First-principles data

- Ta$_2$ZrTi$_2$Si$_5$ (space group No. 160): PBE+SOC calculated energy band gap 0.00 eV
- Ga8N7As (space group F-43m): GGA-PBE calculated energy band gap 0.00 eV
- ordered Al$_{0.75}$Ga$_{0.25}$Sb (space group No. 215), under 6 GPa: GW (G0W0@PBE) calculated energy band gap 1.23 eV
- Ta2Mo2S7Se (space group P3m1), +1.5% biaxial strain in the (0001) plane: PBE+D3(BJ) calculated energy band gap 0.00 eV
- VTaSe$_5$ (space group No. 107): TPSS calculated energy band gap 0.00 eV
- ordered Zr$_{0.5}$Hf$_{0.5}$O$_2$ (space group No. 65): GW (G0W0@PBE) calculated energy band gap 5.28 eV
- CuAl2O2S2 (space group Imma), +0.5% uniaxial strain along [010]: GGA-PBEsol calculated energy band gap 0.00 eV
- Ga$_3$Sc$_2$YN$_6$ (space group No. 5), +1.5% biaxial strain in (010), no Poisson relaxation: vdW-DF2 calculated energy band gap 1.55 eV
- Hf$_3$GeO$_8$ (space group No. 25): HSE06@PBE calculated energy band gap 3.64 eV
- Si2CGe (space group I-42d), -0.75% biaxial strain in the (100) plane: optB88-vdW calculated energy band gap 0.49 eV
- ordered Al$_{0.75}$In$_{0.25}$P (space group No. 215), uniaxial strain ∥ [001]: +0.5%: GGA-PBE calculated energy band gap 1.74 eV
- WTiAs$_2$ (space group No. 44), biaxial ε$_∥$ = +1%, (010) plane: HSEsol calculated energy band gap 0.00 eV
- GaB2Sb3 (space group Cc): HSE06@PBE calculated energy band gap 0.87 eV
- ordered W$_{0.5}$Mo$_{0.5}$N (space group No. 156), biaxial ε$_∥$ = +1.2%, (0001) plane: GGA-PBE calculated energy band gap 0.00 eV
- Bi$_2$CTe (space group No. 8): r²SCAN calculated energy band gap 0.00 eV
- CuS, atomically thin sheet, at the lattice parameters of FeS: GGA-PBE calculated energy band gap 0.00 eV
- TiAl$_2$BaO$_6$ (space group No. 123): HSE06 calculated energy band gap 1.31 eV
- rhombohedral NbKO$_3$, uniaxial strain ∥ [0001]: +1%: rSCAN calculated energy band gap 2.90 eV
- Zr4HfSe10 (space group Immm): HSE06 calculated energy band gap 0.00 eV
- tetragonal TiBaO$_3$ (space group No. 99), biaxial ε$_∥$ = +3%, (100) plane: GW (G0W0@LDA) calculated energy band gap 3.45 eV; vs measured: unstrained TiBaO3 (tetragonal, P4mm): band gap = 3.2 eV (approximate)
- GeSi2N4 (space group Pm), at 1.5 GPa: GGA-PBE calculated energy band gap 3.83 eV
- Mo$_3$TiS$_8$ (space group No. 187): SCAN calculated energy band gap 0.00 eV
- AlGaBP$_3$ (space group No. 156): GGA-PBE calculated energy band gap 0.90 eV
- PdS$_2$ (space group No. 205), at the lattice parameters of PdSe$_2$: HSE03 calculated energy band gap 0.00 eV; vs measured: unstrained PdS2 (Pbca): band gap = 0.7 eV
- AlGaInN$_3$ (space group No. 8), biaxial ε$_∥$ = +1.5%, (001) plane: HSE06@PBE calculated energy band gap 2.28 eV
- galena (PbS): r²SCAN calculated energy band gap 0.70 eV; vs measured: band gap = 0.41 eV (direct)
- Sn$_2$Mn (space group No. 70): r²SCAN (remark: not the ground state) calculated energy band gap 0.00 eV
- SnSe, atomically thin sheet, biaxial strain ε$_∥$ = +1.5%: HSE06@PBE calculated energy band gap 1.29 eV
- Al$_2$BiScO$_6$ (space group No. 121): GLLB-SC calculated energy band gap 4.96 eV
- Li2RhScO4 (space group P-3m1), at 2.5 GPa: HSE06 calculated energy band gap 2.94 eV
- ordered Hf$_{0.25}$Zr$_{0.75}$Se$_2$ (space group No. 115): revTPSS calculated energy band gap 0.38 eV
- AlFe$_2$Mn (space group No. 139): WC calculated energy band gap 0.00 eV